formula; space group; system; experiment; method; cell volume per atom [Å3/atom]
MnPtCu2; P4/mmm; at 2.5 GPa; -; BEEF-vdW; 13.7
ilmenite-type calcium stannate; -; -; volume 13.29 Å³/atom (diffraction); r²SCAN; 13.5
FeNi2Ge; No. 225; -; -; r²SCAN; 11.6
titanium(III) sulfide (Ti2S3); No. 148; +3% axial strain in the [11-20] direction; -; GFN1-xTB (tight binding); 18.1